Computed values

| compound | space group | system | theory | remark | result | measured |
|---|---|---|---|---|---|---|
| Zr5Cu2Al | I4/mmm | - | HSE06 | doubtful: it includes the strain energy of another functional's geometry | formation energy from the elements -0.2 eV atom⁻¹ | - |
| monoclinic ScTl2BiS4 | P2/m | substitutional germanium on the bismuth site (GeBi), 1/4 substitution | PET-OMAD-S (machine-learned potential) | - | substitutional energy 0.5 eV | - |
| Ag11CuSn3Sb | Pmm2 | neutral Ag vacancy (site 2 of 6), 32-atom cell, from the pure elements | r2SCAN | - | defect formation enthalpy ΔH_f 0.2 eV | - |
| cubic Sc3SnO | Pm-3m | neutral scandium vacancy (VSc), 35-atom cell, μ_i = μ_i(pure element) | MACE-MPA-0 (machine-learned potential) | - | defect formation enthalpy ΔH_f 0.5 eV | - |
| orthorhombic TiAl2 | Pmmn | (010) facet, thickness t = 9.4 Å | WC | doubtful: it includes the strain energy of another functional's geometry | γ_surf 1.6 J m-2 | - |
| SrNbO3 | R-3c | (11-20) surface, 11.4 Å film | LDA | - | workfunction 2.8 eV | - |
| cubic Be3Mn4Si3O12Se | P-43n | - | PBEsol+DMFT | not the ground state | largest screened d-shell local moment in the paramagnetic phase 4.862 μ_B; maximum equal-time d-shell moment 4.876 μ_B | - |
| trigonal Mn2SnF6 | P-31m | (11-20) facet, thickness t = 5.5 Å | r2SCAN | - | theoretical electronic band gap 3.2 eV | - |
| K3TiCl6 | R-3 | - | LDA | doubtful: it includes the strain energy of another functional's geometry | formation energy from the elements -2.0 eV atom⁻¹ | - |
| monoclinic ScHf5N6 | C2/m | neutral scandium-on-hafnium antisite defect (ScHf) (site 2 of 3), 36-atom cell, μ_i = μ_i(pure element) | HSE06 | doubtful: it includes the strain energy of another functional's geometry | defect formation enthalpy ΔH_f -1.0 eV | - |
| L12 Ag3In | - | - | r2SCAN | - | volume 18 Å³/atom | volume = 17.79 Å³/atom (diffraction) |
| NiCuS4 | - | Cl substituting for S (site 2 of 2) in a sheet, 1 in 24 | HSE12 | - | workfunction 5.5 eV | - |
| tetragonal SrMg6Al2 | P4/mmm | - | rev-vdW-DF2 | - | mean density of states in a window of roughly ±0.4 eV centred on E_F 0.417 states/eV per atom | - |
| tetragonal Mg8Ga | I4/mmm | (001) facet, thickness t = 8.8 Å | SOGGA | doubtful | mean density of states in a window of roughly ±0.2 eV centred on E_F 0.497 states/eV per atom | - |
| rhombohedral Na2CdMnCl6 | R3 | neutral manganese self-interstitial (Mn_{i}), simulation box of 30 atoms | r2SCAN | - | max. displacement of host atoms 0.871 Å | - |
| orthorhombic CrAl | Imma | (110) facet, thickness t = 3.7 Å | PBEsol | - | mean density of states in a window of roughly ±0.2 eV centred on E_F 0.842 states/eV per atom | - |
| tetragonal YFePd6 | P4/mmm | - | r2SCAN | - | lattice parameter along the a axis 3.999 Å; c 7.908 Å | - |
| BaCrNiAs2 | I-4m2 | neutral Ba vacancy, 25-atom cell | PBEsol+DMFT | - | largest screened d-shell local moment in the paramagnetic phase 1.676 μ_B; maximum equal-time d-shell moment 2.599 μ_B | - |
| trigonal NbWSi2C4 | P3m1 | substitutional nitrogen on the carbon site (NC) (next to 1 Si and 3 W), 1/16 substitution | TM | doubtful: it includes the strain energy of another functional's geometry | substitutional energy -1.6 eV | - |
| triclinic Ag7In3 | P-1 | - | LDA | - | mean density of states in a window of roughly ±0.4 eV centred on E_F 0.296 states/eV per atom | - |
| LaTaN2O | Pmc21 | neutral Ta vacancy, 40-atom cell | optB86b-vdW | - | total magnetic moment per cell 4.955 μ_B; largest atomic spin magnetic moment 0.646 μ_B | - |
| Sb2CrS6 | P-1 | - | rVV10 | - | lattice parameter along the a axis 3.668 Å; cell length b 7.224 Å; c 7.999 Å | - |
| hexagonal Zr5Sn3C | P6_3/mcm | neutral tin-on-zirconium antisite defect (SnZr) (8-fold site), 36-atom cell, μ_i = μ_i(pure element) | SOGGA11 | doubtful: it includes the strain energy of another functional's geometry | defect formation enthalpy ΔH_f 1.4 eV | - |
| trigonal InGa3P3Sb | P3m1 | - | r2SCAN | - | lattice parameter along the a axis 4.048 Å; c 13.36 Å | - |
| orthorhombic W2Cu3Pt9Ni2 | Fmm2 | - | MACE-MPA-0 (machine-learned potential) | - | formation energy from the elements -0.1 eV atom⁻¹ | - |
| RhCo | P4/mmm | (110) surface, 9.2 Å film | WC | - | mean density of states in a window of roughly ±0.2 eV centred on E_F 1.800 states/eV per atom; spin polarisation near the Fermi level -30.82 %; largest atomic spin magnetic moment 1.943 μ_B | - |
| V7Pd | I4/mmm | Pt substituting for Pd, 1 in 4 | r²SCAN+rVV10 | - | substitutional energy -1.4 eV | - |
| tetragonal GdCo2B2 | I4/mmm | - | HISS | - | mean density of states in a window of roughly ±0.2 eV centred on E_F 0.209 states/eV per atom; spin polarisation near the Fermi level 12.71 %; largest atomic spin magnetic moment 7.102 μ_B | - |
| tetragonal Ca2Cu4AlGe3 | P-4m2 | neutral copper vacancy (VCu) (site 3 of 3), simulation box of 30 atoms | r²SCAN+SOC | - | mean density of states in a window of roughly ±0.4 eV centred on E_F 0.391 states/eV per atom | - |
| cubic CuIn2 | Fm-3m | - | r²SCAN+D3(BJ)-ATM+SOC | - | mean density of states in a window of roughly ±0.4 eV centred on E_F 0.312 states/eV per atom | - |
| tetragonal Pb2CdSSe2 | I4mm | (110) facet, thickness t = 11.9 Å | r²SCAN+SOC | - | electron affinity χ 3.9 eV | - |
| Cu4ZnAl | C2/m | (010) surface, 5.2 Å film | HSE06 | doubtful: it includes the strain energy of another functional's geometry | γ_surf 1.4 J m-2 | - |